Q: What does LDA give for trigonal Co₂Zn₂Ge [#164]?
A: The N(E) within ~0.2 eV of EF is 0.601 states/eV per atom.

Task: estimate the HSE06 result for trigonal FrAg₃S₂ [#164].
Answer: theoretical band gap 3.0 eV

Task: estimate the PBE0 result for tetragonal MgPb₂S₂Se [#139].
Answer: theoretical band gap 2.2 eV

Q: What does r2SCAN+SOC give for monoclinic InAl₆Sb₃As₄ [#12]?
A: The N(E) within ~0.4 eV of EF is 0.341 states/eV per atom.

Q: What does SCAN give for Mo3CP2 [R32]?
A: The formation energy is -0.3 eV/atom.

Q: What does vdW-DF2 give for trigonal Co₂PdAl₃ [#164]?
A: The N(E) within ~0.4 eV of EF is 0.487 states/eV per atom, the electron spin polarization in an energy window around EF is 3.48 %, the largest local magnetic moment (spin contribution) is 0.666 μ_B and the energy relative to the composition-weighted average of PdAl and CoAl in their Pm3̄m forms is 65.57 meV per atom.

Q: What does r2SCAN+D3(BJ) give for triclinic SbP₃ [#1]?
A: The atomic volume is 23 A^3/atom.

Q: What does LDA+U give for cubic Nd₃InN [#221]?
A: The atomic volume is 23 A^3/atom.
Experiment gives it a volume of 24.70 Å³/atom (diffraction).

Q: What does PBEsol give for monoclinic Sc₆Se₃TeO₂ [#12]?
A: The B0 is 98 GPa.

Task: estimate the B3PW91 result for tetragonal Ba₃Hf₂O₇ [#139].
Answer: theoretical band gap 5.4 eV

Q: What does PBEsol give for orthorhombic InGa₂AlSb₄ [#38]?
A: The Hill shear modulus is 26.03 GPa, the E_VRH is 66.29 GPa, the ν (Hill average) is 0.273, the estimated Vickers hardness (empirical correlation) is 3.931 GPa, the longitudinal sound velocity vl (polycrystalline) is 3.973 km/s and the transverse acoustic velocity vT in polycrystalline form is 2.219 km/s.

Q: What does r2SCAN-L give for trigonal AuCuAg [#156]?
A: The atomic volume is 16 A^3/atom.

Task: estimate the PET-OMAD-S (machine-learned potential) result for orthorhombic Cu₂SnS₂Se [#44].
Answer: Hill shear modulus 23.87 GPa, E_VRH 64.28 GPa, ν (Hill average) 0.347, longitudinal sound velocity vl (polycrystalline) 4.401 km/s, transverse acoustic velocity vT in polycrystalline form 2.132 km/s and θD from the mean sound velocity 260.6 K

Q: What does OFR2 give for SrNiGeN [P4/nmm] (remark: doubtful)?
A: The N(E) within ~0.2 eV of EF is 0.292 states/eV per atom.

Q: What does r2SCAN+D3(BJ) give for monoclinic ordered In₁.₅Al₀.₅S₃ [#8] (on the lattice of In3AlSe6) (remark: without LO-TO splitting)?
A: The highest-frequency Γ mode without LO–TO splitting is 544 1/cm.

Task: estimate the PET-MAD-S 1.6 (machine-learned potential) result for tetragonal LiAsN₂ [#122].
Answer: Hill shear modulus 65.54 GPa, E_VRH 163.7 GPa, stiffness matrix element C11 178.9 GPa, stiffness matrix element C12 40.39 GPa, stiffness matrix element C13 98.72 GPa and stiffness matrix element C33 152.6 GPa

Q: What does r²SCAN give for orthorhombic PbSn₃Te₂Se₂ [#65]?
A: The maximum zone-centre phonon frequency ω_max of the modelled cell is 132.6 1/cm.

Task: estimate the r2SCAN+rVV10 result for trigonal Ti₃Te₅Se [#157].
Answer: atomic volume 27 A^3/atom

Q: What does Hartree-Fock give for trigonal GaAlAsSb [#156]?
A: The theoretical band gap is 6.1 eV.

Q: What does HSE06 give for trigonal In₄N₂PSb [#156] (-3% biaxial strain in the (0001) plane)?
A: The atomic volume is 21 A^3/atom.

Q: What does PBEsol give for tetragonal SrPbSSe [#123]?
A: The formation energy is -1.3 eV/atom.

Q: What does PBEsol give for Cu3Sn [Pm-3m]?
A: The atomic volume is 14 A^3/atom.
In experiments on Cu3Sn (Cmcm), the volume is 14.29 Å³/atom (293 K, diffraction).

Task: estimate the PET-OMat-S (machine-learned potential) result for Ga5As2Sb3 [Imm2].
Answer: frequency of the lowest Γ-point optical mode (negative values denote imaginary frequencies) 46.07 1/cm

Q: What does PET-OMAD-S (machine-learned potential) give for NbV2Ga3 [C2/m]?
A: The frequency of the lowest Γ-point optical mode (negative values denote imaginary frequencies) is 144.9 1/cm.

Q: What does HSEsol give for orthorhombic Y₂Co₂Cu [#71] (on the lattice of Y2Ir2Cu)?
A: The N(E) within ~0.2 eV of EF is 0.504 states/eV per atom, the electron spin polarization in an energy window around EF is -31.71 % and the largest local magnetic moment (spin contribution) is 1.779 μ_B.

Q: What does HSE06+D3(BJ) give for monoclinic InAl₂Se₃ [#12]?
A: The formation energy is -0.7 eV/atom.

Q: What does DD-RSH-CAM give for TlCu2InCl6 [R-3]?
A: The theoretical band gap is 4.7 eV.

Task: estimate the LDA result for monoclinic GaAl₂Te₃ [#12].
Answer: orientationally averaged effective hole mass (harmonic average) 0.414 m_e

Q: What does PBEsol give for Cu2GeS3 [Cmc21]?
A: The average electron effective mass is 0.08 m_e.

Task: estimate the optPBE-vdW result for trigonal Ti₃TaZn₂ [#164].
Answer: atomic volume 16 A^3/atom

Q: What does PBEsol give for tetragonal Zr₂AgAl [#123] (+1.5% uniaxial strain along [110], other dimensions held)?
A: The mean Fermi velocity ⟨vF⟩ is 3.587 10⁵ m/s, the energy relative to the unstrained structure is 2.045 meV per atom and the σ_uniaxial (tensile > 0) is 2.368 GPa.

Q: What does r2SCAN+D3(BJ) give for HgSbP [Cm] (-1.6% uniaxial strain along [010]) (remark: without LO-TO splitting)?
A: The highest-frequency Γ mode without LO–TO splitting is 360 1/cm.